Computed values

- Sr5N2S2(010) slab (No. 12), film thickness 4.9 Å: hybrid DFT (HSE06) calculated smallest direct gap 1.797 eV
- α-vanadium(V) oxide, substitutional hydrogen on the oxygen site (1-fold site), 5% H substitution: HISS (remark: doubtful) calculated widest gap near the Fermi level 3.272 eV; vs expt.: undoped V2O5 (Pmmn): optical gap 2.31 eV (powder, diffuse reflectance)
- Pb3O4 (lead(II,IV) oxide) (No. 55), substitutional cobalt on the lead site (site 1 of 2), 1 out of 12: hybrid DFT (HSE06) calculated widest gap near the Fermi level 1.545 eV, calculated gap between filled and empty levels 1.545 eV, net spin moment of the cell 1 μB, largest spin moment on one atom 1.158 μB; vs expt.: Pb3O4 (P42/mbc): band gap 2.1 eV (n-type)
- MnAu5In (P4/mmm), neutral Mn vacancy, 28-atom cell, from the pure elements: DFT-PBEsol formation energy 0.14 eV
- Cr4Ru (No. 87): rev-vdW-DF2 density of states within about 0.2 eV of the Fermi level 1.186 states/eV per atom
- Ru2Sn3Pb (No. 42): SevenNet-l3i5 (machine-learned potential) shear modulus (Hill average) 21.77 GPa, Young's modulus (Hill average) 60.56 GPa, highest zone-centre vibration of the computed cell 174.8 cm⁻¹, energy of mixing from RuSn2 and RuPb2 in the I4/mcm structure 0.755 meV/atom, Poisson's ratio (Hill average) 0.391, longitudinal speed of sound in a polycrystal 3.459 km/s
- MgRh3In2 (No. 164): DFT (r2SCAN) density of states within about 0.2 eV of the Fermi level 0.239 states/eV per atom
- Ga2SeS (R3m): HSE06@PBE calculated widest gap near the Fermi level 2.080 eV, calculated gap between filled and empty levels 2.080 eV
- FeCo6Ga5(010) slab (No. 65), film thickness 18.1 Å: DFT-PBEsol largest spin moment on one atom 2.810 μB
- Ag3Cu7(110) slab (No. 123), film thickness 6.0 Å: hybrid DFT (HSE06) calculated band gap 0.00 eV
- ZrSnSe4 (Cmc21), sheet, 1 layer: DFT (LDA) electron effective mass 0.52 electron masses
- BaPtAs2O8 (No. 147): hybrid DFT (HSE06) calculated widest gap near the Fermi level 4.194 eV, calculated gap between filled and empty levels 4.194 eV